First-principles data

| formula | symmetry | case | measured | theory | remark | result |
|---|---|---|---|---|---|---|
| orthorhombic Ta5NbCd3Ag | Amm2 | - | - | DFT (LDA) | doubtful: it includes the strain energy of another functional's geometry | formation energy 0.15 eV/atom |
| orthorhombic PtPdCo2 | Cmmm | - | - | DFT (LDA) | - | density of states within about 0.4 eV of the Fermi level 1.318 states/eV per atom; spin polarisation near the Fermi level -61.64 %; largest spin moment on one atom 1.799 μB |
| δ-GaSe | P63mc | -2% uniaxial strain along [11-20] | GaSe (P63mc): band gap = 2.3 eV (film, 3 layers, 77 K, scanning tunnelling spectroscopy) | TASK | - | computed smallest direct gap 2.495 eV |
| trigonal GeSi5C6 | P31m | on the lattice of SnSi5C6 | - | evGW0@r²SCAN | - | computed smallest direct gap 3.240 eV |
| orthorhombic ordered AlAs0.6Sb0.4 | Imm2 | - | - | DFT-PBEsol | - | hole mass (harmonic mean over directions) 0.307 m_e; shear modulus (Hill average) 34.37 GPa; Young's modulus (Hill average) 87.33 GPa; Poisson's ratio (Hill average) 0.270; Vickers hardness (empirical estimate) 5.190 GPa |
| A15 Nb3Ge | - | -1.5% uniaxial strain along [001] | unstrained Nb3Ge (Pm-3n): volume = 17.25 Å³/atom (diffraction) | OFR2 | - | volume 16.7 Å³/atom |
| tetragonal CdSiN2 | I-42d | +2.4% biaxial strain in the (001) plane | - | DFT (r2SCAN) | - | lattice constant a 4.916 Å; lattice constant c 7.892 Å; density 5.867 g/cm³; mean distance to the nearest neighbour 1.893 Å; shortest distance from Cd to its first shell of neighbours 2.312 Å; longest distance from Cd to its first shell of neighbours 2.312 Å |
| trigonal MgCdHgTe3 | P3m1 | - | - | PET-OMat-S (machine-learned potential) | - | volume 35.9 Å³/atom |